First-principles data

Compound & Space group & System & Method & Remark & Result & experiment \\
\hline
hafnium silicate (HfSiO₄) & Cmmm, no. 65 & - & DFT (r2SCAN) & - & average volume per atom 10.1 Å3/atom & HfSiO4 (I41/amd): volume 10.73 Å³/atom (diffraction) \\
Cs2HfO3 & Cmcm & (110) surface & DFT (r2SCAN) & - & surface energy γ 0.33 J/m2 & - \\
Ca3Al2O6 & I4/mmm & - & r2SCANh, of the electrons alone, at long wavelengths & - & birefringence 0.026; refractive index 1.804 & Ca3Al2O6 (cubic, Pa-3): refractive index 1.71 (at 589 nm, light microscopy) \\
Sc₂IrGa & Fm-3m, no. 225 & (111) surface & DFT (r2SCAN) & - & surface energy γ 1.36 J/m2 & - \\
Hf₃SiN₂ & P6₃/mmc, no. 194 & - & DFT (r2SCAN) & - & bulk elastic modulus 214 GPa & - \\
double perovskite barium indium niobate & - & - & DD-RSH-CAM with spin-orbit coupling & - & computed band-gap energy 6.27 eV & - \\
ZnBeTe₂ & P-4m2, no. 115 & - & hybrid DFT (HSE06) & - & computed band-gap energy 2.46 eV & - \\
Na₁₃Cd₂ & P-1, no. 2 & - & r2SCAN+rVV10 & - & bulk elastic modulus 10 GPa & - \\
Ag₂BeGeSe₄ & I-4, no. 82 & - & r2SCANh & - & total (electronic + ionic) dielectric constant 9.7 & - \\
κ-gallium oxide & Pna2₁, no. 33 & - & DFT (r2SCAN) & - & magnetic moment 0.00 Bohr magnetons per atom & - \\
calcium scandate (CaSc₂O₄) & Pmmn, no. 59 & - & DFT (r2SCAN) & - & computed band-gap energy 4.12 eV & - \\
ZnGaPS & R3m, no. 160 & - & DFT (r2SCAN) & - & average volume per atom 20.0 Å3/atom & - \\
Ba₂SrO₃ & Immm, no. 71 & - & r2SCAN+rVV10 & - & bulk elastic modulus 83 GPa & - \\
Mg₂VO₃ & P-3m1, no. 164 & - & DFT (r2SCAN) & - & magnetic moment 0.00 Bohr magnetons per atom & - \\
ScAlCO & R-3m & temperature: 600, bands: hse06, carriers: electrons, doping: 19 & perturbation theory (r2SCAN) & - & high-frequency dielectric constant used as input to AMSET 7.8 & - \\
Co₂₄Pt₅ & I4/m, no. 87 & - & DFT (r2SCAN) & - & formation enthalpy -0.03 eV atom⁻¹ & - \\
Cs₂PaF₆ & Cmcm, no. 63 & - & DFT (r2SCAN) & - & density 5.62 g/cm^3; energy relative to competing phases -21 meV/atom; cohesive energy 5.15 eV atom⁻¹ & - \\
Fe₆Ga₂Al & P-3m1, no. 164 & - & DFT (r2SCAN) & - & largest local moment 2.76 Bohr magnetons; volume magnetization μ0M 1.56 T; unsigned degree of spin polarisation at EF 36 %; E(lowest non-FM order) − E(FM) 40 meV per magnetic atom & - \\
ScZr₂In & P4/mmm, no. 123 & - & r2SCAN, for the best-conducting or the mean polarisation & above a zero of ε1 at 0.42 eV that is too damped to count & energy of the lowest-lying plasmon mode for the most conducting or the mean polarization 14.80 eV & - \\
Ca₂Al₃Sn & Cm, no. 8 & - & DFT (r2SCAN) & - & intermediate principal plasma energy normalized to the largest 0.97; α_sol (flat surface) 42 %; T_vis (daylight, 200 nm thick film) 0.00 %; quasi-static Q_LSPR (−ε1/ε2) at 555 nm 0.00; R(555 nm) 54 %; difference in reflectivity between polarization directions at a wavelength of 555 nm 9 points & - \\
Y₄AgZn₃ & R-3m, no. 166 & - & r2SCAN+rVV10 & - & intermediate principal plasma energy normalized to the largest 1; α_sol (flat surface) 47 %; T_vis (daylight, 10 nm thick film) 32 %; quasi-static Q_LSPR (−ε1/ε2) at 633 nm 0.00; R(633 nm) 48 %; difference in reflectivity between polarization directions at a wavelength of 633 nm 2 points & - \\
β-bismuth oxide & - & - & r2SCAN+rVV10 & - & magnetic moment 0.00 Bohr magnetons per atom & - \\
Y₂Ni₂Sn & Immm, no. 71 & - & r2SCAN+rVV10 & - & shear modulus 35 GPa; modulus of elasticity 94 GPa & - \\
Cu₂SnBr₆ & R-3, no. 148 & - & hybrid DFT (HSE06) & - & magnetic moment 0.00 Bohr magnetons per atom & - \\
Ti₂(PO₄)₂(SO₄) & Pc, no. 7 & - & r2SCAN+rVV10 & - & bulk elastic modulus 57 GPa & - \\
Nb₃P & Pm-3n, no. 223 & - & DFT (r2SCAN) & - & electrical resistivity of a square nanowire 8 nm wide at 300 K (r2SCAN, with any SOC correction) 86.3 micro-ohm cm; Drude relaxation time at 300 K (r2SCAN, with any spin-orbit correction) 10.8 fs; r2SCAN Ziman electron-phonon resistivity at 77 K, SOC-corrected where applicable 7.33 micro-ohm cm; ħω_p (r2SCAN, incl. any SOC correction) 2.72 eV; phonon-limited TCR at 300 K (r2SCAN, including any SOC correction) 0.376 % per K; resistivity anisotropy ρ_max/ρ_min (r2SCAN, with any spin-orbit correction) 1.00 & - \\
cubic perovskite calcium titanate & - & (100) surface & DFT (r2SCAN) & perhaps lowered by a distortion & surface energy γ 1.19 J/m2 & - \\
Hg₂BeTe₃ & Cmc2₁, no. 36 & - & r2SCANh & - & average volume per atom 30.1 Å3/atom & - \\
titanium trisulfide (TiS₃) & P2₁/m, no. 11 & - & rev-vdW-DF2 & - & magnetic moment 0.00 Bohr magnetons per atom & - \\
Mg₂HgZn₂Se₅ & I-4m2, no. 119 & element: Hg & r2SCAN, harmonic & - & single-axis r.m.s. atomic displacement √⟨u²⟩ of Hg at T = 298 K (r2SCAN meta-GGA) 0.188 Å & - \\
CdMoN₂ & P6₃/mmc, no. 194 & - & DFT (r2SCAN) & - & density 8.72 g/cm^3; energy relative to competing phases 155 meV/atom; cohesive energy 4.24 eV atom⁻¹; density of states at the Fermi level 0.09 per eV per atom & - \\
Mg2MnF6 & P-31m & - & DFT (r2SCAN) & - & formation enthalpy -3.50 eV atom⁻¹ & - \\